Calculated properties

| Compound | Symmetry | System | Theory | Remark | Result | observed |
|---|---|---|---|---|---|---|
| HgAsI | P21/m | - | rev-vdW-DF2 | - | theoretical bandgap energy 0.79 eV | - |
| hexagonal ScPtIn | P-62m | (11-21) slab, alt. termination | DFT (r2SCAN) | - | surface energy σ 1.30 J m-2 | - |
| orthorhombic V<sub>3</sub>GeN | Cmcm | - | DFT (r2SCAN) | - | D<sub>calc</sub> 6.78 g/cm³; energy relative to the most stable decomposition products 18 meV per atom; cohesion energy 5.34 eV atom⁻¹; Fermi-level density of states 0.73 per eV per atom | - |
| cubic TmAl<sub>2</sub> | Fd-3m | - | DFT (r2SCAN) | - | bulk modulus 90 GPa | - |
| cubic Co<sub>7</sub>NiSi<sub>16</sub> | Fm-3m | - | DFT-PBEsol | - | E<sub>form</sub> -0.58 eV atom⁻¹ | - |
| monoclinic Ti<sub>2</sub>V<sub>2</sub>C<sub>3</sub> | C2/m | (31-1) slab | PET-MAD, on structures that it relaxed and DFT didn't | on (31−1), next to Ti and V | dissociation barrier of adsorbed CO (MLIP, on MLIP-relaxed structures) 0.70 eV; E<sub>TS</sub> for CO dissociation (relaxed and evaluated with an ML potential) -1.41 eV; MLIP energy of adjacent coadsorbed CO fragments (MLIP-relaxed structures) -5.21 eV | - |
| hexagonal NbMnGe | P-62m | neutral vacancy on the Mn sublattice | DFT (r2SCAN) | - | change in net magnetic moment per vacancy 2.43 μ_B | - |
| cubic YCu<sub>6</sub>O<sub>8</sub> | Fm-3m | (111) slab | DFT (r2SCAN) | - | r²SCAN ΔE<sub>ads</sub>(H) -1.59 eV | - |
| Pb4Bi2Se7 | R-3m | (0001) surface | DFT (r2SCAN) | - | ionization potential (IP) 5.77 eV | - |
| monoclinic MgNb<sub>2</sub>O<sub>6</sub> | P2<sub>1</sub>/c | (101) slab | DFT (r2SCAN) | - | ionization potential (IP) 8.38 eV | - |
| tetragonal OsO<sub>2</sub> | P4<sub>2</sub>/mnm | - | DFT (r2SCAN) | - | D<sub>calc</sub> 11.59 g/cm³; energy relative to the most stable decomposition products -33 meV per atom; cohesion energy 5.65 eV atom⁻¹; Fermi-level density of states 0.35 per eV per atom | density 11.37 g/cm³ (294.55 K, brown form), cohesive energy 5.47 eV per atom (heats of formation) |
| TlMg8Sb7F40 | P1 | no spin | DFT (r2SCAN) | - | average volume per atom 13.6 Å3/atom | - |
| orthorhombic Ti<sub>2</sub>VO<sub>4</sub> | Fdd2 | (311) slab | r²SCAN+U | - | surface energy σ 1.44 J m-2 | - |
| cubic Ti<sub>2</sub>TaSn | Fm-3m | - | DFT (r2SCAN) | - | bulk modulus 133 GPa | - |
| monoclinic CuP<sub>2</sub> | P2<sub>1</sub>/c | - | DFT (r2SCAN) | - | ion-clamped dielectric constant (r²SCAN) 14.50 | CuP2 (monoclinic, P21/c): electronic permittivity 10.5 (film, 300 K, spectroscopic ellipsometry) |
| orthorhombic Sr<sub>3</sub>Pd<sub>4</sub>As<sub>4</sub> | Pmmm | (102) slab | DFT (r2SCAN) | - | E<sub>vac</sub> − E<sub>F</sub> 3.61 eV | - |
| cubic LiPdIn<sub>2</sub> | Fm-3m | - | DFT (r2SCAN) | - | shear modulus μ 32 GPa; Young's modulus 85 GPa | - |
| tetragonal ordered Zr<sub>0.75</sub>Ti<sub>0.25</sub>O<sub>2</sub> | I-42m | - | r²SCAN+rVV10 | - | area fraction of {001} facets in the Wulff shape 3.9 % | - |
| monoclinic Zr<sub>5</sub>TiN<sub>6</sub> | C2/m | - | DFT-PBEsol | - | shear modulus μ 158 GPa; Young's modulus 397 GPa | - |
| orthorhombic ordered Sn<sub>0.75</sub>Ge<sub>0.25</sub>O<sub>2</sub> | Immm | Au at an interstitial site | r²SCAN, against HSE06's band edges | - | depth ΔE of the deepest defect level from the closer of E<sub>c</sub> and E<sub>v</sub> 1.04 eV | - |
| monoclinic SnTaO<sub>3</sub> | C2 | - | DFT (r2SCAN) | - | average volume per atom 16.7 Å3/atom | SnTaO3 (Pm-3m): volume 11.68 Å³/atom (diffraction) |
| hexagonal Ca<sub>2</sub>Pd<sub>4</sub>As<sub>3</sub> | P-62m | neutral vacancy on the Ca sublattice, Ca-rich growth conditions | DFT (r2SCAN) | - | defect formation energy 2.87 eV | - |
| orthorhombic Pt<sub>15</sub>MoSe<sub>16</sub> | Fmm2 | - | DFT (r2SCAN) | - | bulk modulus 104 GPa | - |
| orthorhombic Sc<sub>3</sub>BO<sub>6</sub> | Pnma | - | r²SCAN+rVV10 | - | D<sub>calc</sub> 3.73 g/cm³; energy relative to the most stable decomposition products 32 meV per atom; cohesion energy 7.19 eV atom⁻¹ | - |
| cubic Ca<sub>3</sub>NCl<sub>3</sub> | I4<sub>1</sub>32 | - | DFT (r2SCAN) | - | D<sub>calc</sub> 2.58 g/cm³; energy relative to the most stable decomposition products 14 meV per atom; cohesion energy 4.34 eV atom⁻¹ | - |
| Th2Ni2Hg | P4/mbm | (201) surface | RPBE | - | COOH adsorption energy (RPBE) -1.64 eV; HCOO adsorption energy (RPBE) -2.74 eV; COOH adsorption energy minus HCOO adsorption energy using the RPBE functional 1.102 eV | - |
| trigonal AgScSe<sub>2</sub> | P-3m1 | - | hybrid DFT (HSE06) | - | hole Fermi surface complexity factor (HSE06) 1.0; smallest eigenvalue of the HSE06 hole effective mass tensor 0.26 mₑ; largest principal hole effective mass (HSE06) 0.68 mₑ; minimum same-k energy spacing between the topmost valence band and the next near the valence band maximum in HSE06 0.27 eV; assured hole complexity factor calculated with the HSE06 hybrid functional 1.0; assured HSE06 hole DOS effective mass 0.33 mₑ | - |
| orthorhombic Y<sub>5</sub>Ge<sub>4</sub> | Cmce | - | DFT (r2SCAN) | - | net magnetic moment μ 0.00 μB per atom | - |
| tetragonal Y<sub>5</sub>Zn<sub>2</sub>Bi | I4/mcm | - | DFT (r2SCAN) | - | D<sub>calc</sub> 6.06 g/cm³; energy relative to the most stable decomposition products -11 meV per atom; cohesion energy 3.74 eV atom⁻¹; Fermi-level density of states 0.63 per eV per atom | - |
| InSb | - | - | HSE06+D3 | - | theoretical smallest direct band-gap energy E<sub>g</sub>,dir 0.61 eV; theoretical band gap with SOC 0.35 eV; D<sub>calc</sub> 5.88 g/cm³; energy relative to the most stable decomposition products -111 meV per atom | band gap 0.24 eV (zinc blende), band gap 0.17 eV (sphalerite, 300 K, direct), density 5.77 g/cm³ (300 K) |
| hexagonal SmGa<sub>2</sub> | P6/mmm | - | DFT (r2SCAN) | - | shear modulus μ 64 GPa; Young's modulus 151 GPa | - |
| tetragonal Ba<sub>2</sub>MgF<sub>6</sub> | I4/mmm | - | DFT (r2SCAN) | - | shear modulus μ 37 GPa; Young's modulus 94 GPa | - |